Within r²SCAN, BaPd₃Ge (Imma) is found to have a crystal density of 8.07 g/cm3, a decomposition energy (negative if stable) of 28 meV/atom, a cohesive energy of the solid of 4.30 eV per atom and a DOS at the Fermi level of 0.43 per eV per atom. ZnMoO4 (P2/c) (element: O, hole: whole) was studied in r2SCAN, with a whole hole, where its position of the first maximum in the first derivative of the full-core-hole O K-edge XAS spectrum equals 530.2 eV, its position of the first O K-edge XANES peak (full core hole) equals 530.7 eV, its absorption cross-section at the first O K-edge peak with a full core hole equals 1.071 Mb and its photon energy of the most intense O 1s NEXAFS resonance with a full core hole equals 530.7 eV. Ga₂SiTe (P-4m2) (temperature: 600, bands: hse06, carriers: electrons, doping: 19) was studied in r2SCAN's bands fitted to HSE06's (with spin-orbit coupling), where its SOC-included HSE06 gap of the input bands equals 0.72 eV. Pd₅SnAs (P4/mmm) was studied in r²SCAN, where its second-highest principal plasma energy divided by the highest equals 0.94, its total solar absorptance of a smooth, flat surface equals 39 %, its daylight transmittance at a film thickness of 10 nm equals 22 %, its plasmonic quality factor −ε_1/ε_2 at 633 nm equals 0.32, its spectral reflectance at 633 nm equals 64 % and its variation of reflectance R with polarisation at 633 nm equals 6 points. Sr₆Y₂Al₄O₁₅ (C2) was studied in r2SCANh, where its calculated minimum direct band gap equals 5.74 eV, its crystal density equals 4.53 g/cm3 and its decomposition energy (negative if stable) equals -12 meV/atom. Gd2Mo2O7 (I41/a) was studied in r2SCAN+U, with HSE06's ε∞, where its low-frequency dielectric constant equals 29.6. MoSn₂ (P6₂22) was studied in r2SCAN+rVV10, where its modulus of rigidity (G) equals 79 GPa and its Young modulus equals 198 GPa. GdTiTaO₆ (P312) was studied in HSE06, of the electrons alone, at long wavelengths, where its index of refraction equals 2.074 and its Δn equals 0.215. Rb3TeSe2 (P-62m) was studied in r2SCAN+rVV10, where its net spin moment equals 0.00 μB/atom. Within r2SCAN+D4, BiSe₂ (C2/m) is found to have a bulk elastic modulus of 29 GPa. Within r2SCAN+rVV10, Ta4Nb4Ru (R3) is found to have a bulk elastic modulus of 207 GPa. HfPtSn (F-43m) (temperature: 300, grain: 20) was studied in r2SCAN+rVV10, where its r2SCAN BTE lattice thermal conductivity along c at room temperature equals 18.42 W/(m K). When it is measured, the thermal conductivity is 14.9 W/(m K) (half-Heusler, 298 K). delta1-MoN was studied in r2SCAN, at 300 K with vibrations, where its equilibrium volume at room temperature (r2SCAN + phonons) equals 10.17 Å³ per atom. Experimentally, MoN (P63mc) has a volume of 10.01 Å³/atom (diffraction). V₂₅O₃₂ (P1) was studied in r2SCAN+U, where its modulus of rigidity (G) equals 88 GPa and its Young modulus equals 227 GPa. Ca₄ZnSe₅ (R3m) was studied in r2SCAN+rVV10, where its heat of formation equals -1.69 eV per atom. Within r²SCAN, KGdS₄ (P4/nbm) is found to have a heat of formation of -1.42 eV per atom. Within r²SCAN, HgGaSbTe (R3m) is found to have a net spin moment of 0.00 μB/atom. Within r2SCANh, Sc3Ga5O12 (Ia-3d) (remark: without LO-TO splitting) is found to have a highest phonon wavenumber at q = 0 (without LO–TO splitting) of 811 cm-1. Within r2SCAN+U, GdTiSbO₆ (P312) is found to have a mean atomic volume of 12.8 Å³ per atom. Within PBEsol, Mg₃PtAl₃Ge₂ (P-62m) is found to have a crystal density of 5.22 g/cm3, a decomposition energy (negative if stable) of -20 meV/atom and a DOS at the Fermi level of 0.19 per eV per atom. YScZn (P4/nmm) was studied in PBEsol (remark: the magnetic order is undecided), where its net spin moment equals 0.17 μB/atom. A (10-12) slab of TiCrC₂ (P6₃/mmc) (no spin) was studied in PBEsol, where its γ_surf equals 2.64 J/m². HfPd₆Sn (P4/mmm) was studied in r²SCAN, where its crystal density equals 12.21 g/cm3, its decomposition energy (negative if stable) equals -1 meV/atom, its cohesive energy of the solid equals 4.98 eV per atom and its DOS at the Fermi level equals 0.19 per eV per atom. The (0001) surface of Th2SeI2 (R-3m) was studied in r2SCAN+rVV10, where its γ_surf equals 0.12 J/m². Mg₂CdSe₃ (Cc) was studied in HSEsol, where its electronic part of the relative permittivity (ε_el) equals 4.80, its minimum optical phonon frequency at q = 0 equals 44 cm-1 and its maximum phonon frequency ω_max at Γ (with NAC) equals 328 cm-1. Ba3Si6O9N4 (P3) was studied in r²SCAN, where its lattice contribution to the thermal conductivity at room temperature, maximized over direction (Boltzmann equation, r2SCAN functional) equals 3.63 W/(m K). MgZnPtO₄ (Imma) was studied in Boltzmann equation in r2SCAN, where its wave-like tunneling fraction of the lattice thermal conductivity at room temperature from the Boltzmann transport equation with r2SCAN equals 0.79 %, its ratio of κ_L in the most conductive direction to that in the least conductive at room temperature (Boltzmann transport, r²SCAN) equals 1.84, its lattice thermal conductivity along the least conductive direction at room temperature (BTE, r2SCAN) equals 26.79 W/(m K), its average phonon linewidth-to-frequency ratio at room temperature from the Boltzmann transport equation with r2SCAN equals 0.82 %, its average lattice thermal conductivity at room temperature from the Boltzmann transport equation with r2SCAN equals 34.94 W/(m K) and its mean phonon thermal conductivity κ_ph at room temperature and 20 nm grain size calculated with the r2SCAN functional equals 6.31 W/(m K). Within r²SCAN, Th5Rh2 (C2/c) is found to have an electrical resistivity due to phonon scattering at room temperature in the direction of highest conductivity, calculated with r²SCAN of 110.74 uOhm cm. Within r²SCAN, InS (Pnnm) is found to have a lattice contribution to the thermal conductivity at room temperature, maximized over direction (Boltzmann equation, r2SCAN functional) of 8.80 W/(m K). Within r²SCAN, jeppeite (K2Ti6O13) (C2/m) is found to have a crystal density of 3.57 g/cm3, a decomposition energy (negative if stable) of -21 meV/atom and a cohesive energy of the solid of 6.38 eV per atom. Measurements on it find a density of 3.3 g/cm³ (single crystal, 298 K). Within r2SCAN, from the optical spectrum, Co₂FeSi (Fm-3m) is found to have a conduction-electron plasma energy of 6.31 eV. Within HSE06, Sc₄AlN₃ (P6₃/mmc) is found to have a calculated electronic band gap of 0.00 eV.